Calculated properties

Calculations on the (11-20) surface of SiSn (P63mc) (6.3 Å film, hydrogen-capped) with HSE06@PBE yield a calculated band gap of 2.57 eV.
Calculations on the B2 AlFe(110) surface (4.0 Å film) with DFT (PBEsol) yield a calculated band gap of 0.00 eV. In experiments on bulk AlFe (Pm-3m), the band gap is 0 eV (metallic, no gap).
With HSE06 hybrid DFT, we obtain for In3GaTe2Se2 (C2, monoclinic) a calculated band gap of 0.69 eV.
With r2SCAN meta-GGA, we obtain for the MnP-type PtSi(001) surface (15.0 Å film) a calculated band gap of 0.00 eV. When bulk PtSi (B31, Pnma) is measured, the band gap is 0 eV (a metal, no gap).
Calculations on the Cd2SSe(11-20) surface (P3m1, trigonal) (4.2 Å film) with HSE06@PBE yield a calculated band gap of 3.11 eV.
Calculations on the Al2PAs(11-20) surface (R-3m, rhombohedral) (5.5 Å film) with r2SCAN meta-GGA yield a calculated band gap of 0.00 eV.
Calculations on InYAl2N4 (P3m1) with DFT (PBEsol) yield a calculated band gap of 1.36 eV.
Calculations on the (110) surface of PtAl (P4/mmm) (9.0 Å film) with DFT-LDA yield a calculated band gap of 0.00 eV. Measurements on bulk PtAl (P213) find a band gap of 0 eV (a metal, no gap).
Calculations on Mg6SiSnGe (Imm2, orthorhombic) with PW91 yield a calculated band gap of 0.00 eV.
Calculations on Na2MgC2O6 (R-3, rhombohedral) with HSE06@PBE yield a calculated band gap of 6.55 eV.
With HSE06@PBE, we obtain for the c-BAs(110) surface (11.8 Å film) a calculated band gap of 0.91 eV. In the lab, BAs (cubic, F-43m) shows a band gap of 2.1 eV (single crystal, (110) face, approximate, interior of cleaved surface, p-type, possible tip-induced band bending, scanning tunnelling spectroscopy).
With DFT-LDA, we obtain for a freestanding sheet of tetragonal PbO (2 layers) a calculated band gap of 1.97 eV. In the lab, bulk PbO (tetragonal alpha-PbO, P4/nmm) shows a band gap of 1.9 eV (optical measurement).